DFT results

PBE predicts that Ba2TiSnO6 in P4/mmm (-1% biaxial strain in the (001) plane) has a volume per atom of 13.7 Å3/atom. Measurements on Fe3O4 (Fd-3m) find a volume of 10.50 Å³/atom (diffraction). SevenNet-l3i5 (machine-learned potential) gives magnetite (iron(II,III) oxide) a volume per atom of 11.2 Å3/atom. PET-OMAD-S (machine-learned potential) predicts that PdCoO2 delafossite (-1.2% uniaxial strain along [11-20]) has a volume per atom of 10.0 Å3/atom. MACE-MPA-0 (machine-learned potential) gives LaRhGe3 in I4mm a volume per atom of 20.3 Å3/atom. SevenNet-0 (machine-learned potential) gives NaMnH3 in Pm-3m (remark: not the ground state) a volume per atom of 9.1 Å3/atom. PBE gives TbNi9Ge4 in I4/mcm a volume per atom of 13.1 Å3/atom. PET-OMAD-S (machine-learned potential) predicts that CuPt-ordered In2AsSb in R3m has a volume per atom of 31.4 Å3/atom. GFN1-xTB (tight binding) gives GaAlP2 in Cm a volume per atom of 21.9 Å3/atom. PET-MAD-S 1.6 (machine-learned potential) gives GeSi5 in Imm2 a volume per atom of 20.6 Å3/atom. Experimentally, NiFe (P4/mmm) has a volume of 11.49 Å³/atom (diffraction). PBEsol predicts that L10 NiFe in P4/mmm has a volume per atom of 10.8 Å3/atom. PBE predicts that Ga2NSb in P3m1 has a volume per atom of 19.0 Å3/atom. PBE+D3 gives GaBP2 in R3m (+1.6% biaxial strain in the (0001) plane) a volume per atom of 16.3 Å3/atom.